First-principles data

| Crystal | Space group | System | Functional | Remark | Result | experiment |
|---|---|---|---|---|---|---|
| CdSn2Se2Te | #156 | - | BEEF-vdW | - | DOS near EF (about ±0.2 eV) 0.026 states/eV per atom | - |
| Ni3Ga2Ge | P-3m1 | - | DFT (r2SCAN) | - | DOS near EF (about ±0.2 eV) 0.331 states/eV per atom; Drude plasma energy ħω_p averaged over directions 6.238 eV; basal-plane Drude plasma energy ħω_p 6.448 eV; orientationally averaged ρλ figure of merit 9.563 10⁻¹⁶ Ω m²; basal-plane ρλ 8.989 10⁻¹⁶ Ω m²; out-of-plane (c-axis) ρλ product 10.96 10⁻¹⁶ Ω m² | - |
| ordered W0.25Mo0.75 | #129 | - | hybrid DFT (HSE06) | doubtful | DOS near EF (about ±0.2 eV) 0.385 states/eV per atom | - |
| TiAl7 | #10 | - | DFT (r2SCAN) | doubtful | DOS near EF (about ±0.2 eV) 0.485 states/eV per atom | - |
| IrGe | #198 | - | HISS | - | DOS near EF (about ±0.2 eV) 0.084 states/eV per atom; arithmetic mean of the Voigt and Reuss shear moduli 66.89 GPa; VRH-averaged elastic modulus E 184.6 GPa; C11 348.1 GPa; C12 209.6 GPa; C44 65.38 GPa | - |
| gallium monophosphide (GaP) | #225 | same cell size and shape as InP | r²SCAN+SOC | - | DOS near EF (about ±0.2 eV) 0.649 states/eV per atom; mean carrier speed at the Fermi energy 7.236 10⁵ m/s | - |
| tetragonal rutile vanadium(IV) oxide | - | external pressure of 5 GPa | DFT (r2SCAN) | - | DOS near EF (about ±0.2 eV) 0.437 states/eV per atom; near-EF spin polarization 100 %; largest local magnetic moment (spin contribution) 0.948 μ_B | - |
| Fe3Ge | #225 | uniaxial [111] strain of +1.2% | WC | - | DOS near EF (about ±0.2 eV) 0.841 states/eV per atom; mean carrier speed at the Fermi energy 3.349 10⁵ m/s; near-EF spin polarization -27.99 %; largest local magnetic moment (spin contribution) 2.532 μ_B | unstrained Fe3Ge (Pm-3m): ordered moment 2.2 μB (for Fe, magnetization and Mossbauer spectroscopy) |
| Ti6PdCd | Pm-3 | - | HISS | - | DOS near EF (about ±0.2 eV) 0.730 states/eV per atom | - |
| AgYGaSn | #47 | same cell size and shape as MgYGaSn | DFT (r2SCAN) | - | DOS near EF (about ±0.2 eV) 0.366 states/eV per atom; mean carrier speed at the Fermi energy 7.870 10⁵ m/s; Drude plasma energy ħω_p averaged over directions 5.680 eV; orientationally averaged ρλ figure of merit 13.84 10⁻¹⁶ Ω m² | - |
| ZrW3B4 | #25 | - | hybrid DFT (HSE06) | - | DOS near EF (about ±0.2 eV) 0.269 states/eV per atom | - |
| ordered In0.25Ga0.75P0.5Sb0.5 | #6 | - | DFT (r2SCAN) | - | DOS near EF (about ±0.2 eV) 0.021 states/eV per atom | - |
| Hf2ZnN | #194 | external pressure of 1.5 GPa | hybrid DFT (HSE06) | - | DOS near EF (about ±0.2 eV) 0.266 states/eV per atom | - |
| CrRu5 | #65 | - | AM05 | - | DOS near EF (about ±0.2 eV) 1.201 states/eV per atom | - |
| LuRuSn | #129 | - | LAK | - | DOS near EF (about ±0.2 eV) 0.585 states/eV per atom | - |
| nickel monophosphide (NiP) | #63 | - | DFT (PBEsol) | doubtful: the average over energy may be far from the value at the Fermi level itself, and can even change the other way | DOS near EF (about ±0.2 eV) 0.422 states/eV per atom | - |
| Cu2SnGeTe4 | I-42m | - | EV93 | - | DOS near EF (about ±0.2 eV) 0.566 states/eV per atom | - |
| PbGe9 | #160 | - | hybrid DFT (HSE06) | - | DOS near EF (about ±0.2 eV) 0.043 states/eV per atom | - |
| Mg2La2Pd | #139 | same cell size and shape as Mg2Sc2Pd | SCAN | doubtful | DOS near EF (about ±0.2 eV) 0.740 states/eV per atom | - |
| ordered Co2Ge0.5Si0.5 | #123 | - | DFT (LDA) | - | DOS near EF (about ±0.2 eV) 1.575 states/eV per atom; near-EF spin polarization -26.29 %; largest local magnetic moment (spin contribution) 0.187 μ_B | - |
| Ca2La4Ge2ON | #139 | - | DFT (r2SCAN) | - | DOS near EF (about ±0.2 eV) 0.626 states/eV per atom | - |
| vanadium(II) selenide (VSe) | #187 | same cell size and shape as TiSe | DFT (LDA) | - | DOS near EF (about ±0.2 eV) 0.979 states/eV per atom; mean carrier speed at the Fermi energy 2.810 10⁵ m/s | - |
| ordered RuGa0.5Al0.5 | #123 | same cell size and shape as Co2GaAl | DFT (PBEsol) | - | DOS near EF (about ±0.2 eV) 0.644 states/eV per atom; mean carrier speed at the Fermi energy 5.377 10⁵ m/s; Drude plasma energy ħω_p averaged over directions 8.287 eV; basal-plane Drude plasma energy ħω_p 8.322 eV; c-axis Drude plasma frequency 8.215 eV; orientationally averaged ρλ figure of merit 5.383 10⁻¹⁶ Ω m² | - |
| HfRh2Pt | #123 | same cell size and shape as HfRh2Ni | hybrid DFT (HSE06) | - | DOS near EF (about ±0.2 eV) 0.383 states/eV per atom; mean carrier speed at the Fermi energy 6.804 10⁵ m/s | - |